DFT results

[r²SCAN] Li7Mg in P-6m2, +2.4% biaxial (0001) strain at constant perpendicular cell length (remark: doubtful: the k-mesh, or the interpolation on it, may be too coarse): E_strain = 2.972 meV/atom, avg. in-plane stress (+ = tension) = 0.843 GPa
[PET-OMat-S (machine-learned potential)] Pt2Ni2GeSi3 in P4mm: formation energy = -0.4 eV/atom
[MACE-MPA-0 (machine-learned potential)] S6SnTa3 in P6_3/mcm, (11-20) in-plane biaxial strain of -0.8%: atomic volume = 21 Å3/atom
[SevenNet-0 (machine-learned potential)] In3GaP4 in P-43m (remark: without LO-TO splitting): ω_max(Γ) = 310 cm^-1
[PBE] Zn2HfSnN4 in Pc, at 16 GPa: mh* (harmonic average over directions) = 0.541 m₀
[PBE] AlBN2 in Cm: atomic volume = 9 Å3/atom
[PBEsol] SnSi2O6 in C222 (remark: doubtful): mh* (harmonic average over directions) = 1.913 m₀
[PBE] Ge5Si11 in Pm, (001) in-plane biaxial strain of -0.5%: electron effective mass m* = 0.27 m₀
[r²SCAN] Ge2Ir3La in P6/mmm, uniaxially strained by +1.5% along [1-100]: min. optical phonon freq. at Γ (imag. as negative) = 48.69 cm^-1
[LDA] t-O2Zr, uniaxially strained by +3% along [110] (remark: doubtful): mh* (harmonic average over directions) = 1.381 m₀
[rev-vdW-DF2] N2SnZn in P3m1: atomic volume = 14 Å3/atom
[PET-OMat-S (machine-learned potential)] Li2O in Pn-3m: atomic volume = 12 Å3/atom [measured: Li2O (Fm-3m): volume = 8.26 Å³/atom (diffraction)]
[PET-MAD-S 1.6 (machine-learned potential)] MgZnO2 in P3m1, +1.5% biaxial strain in the (11-20) plane: atomic volume = 12 Å3/atom
[HSE06@PBE] BrClIn2 in Amm2: calculated lowest direct bandgap = 1.594 eV
[r²SCAN] In3Ni2 in P-3m1: electronic DOS in a window of about ±0.2 eV centered on the Fermi energy = 0.309 states/eV per atom
[r²SCAN] GaSb2Y in P3m1: calculated lowest direct bandgap = 0.612 eV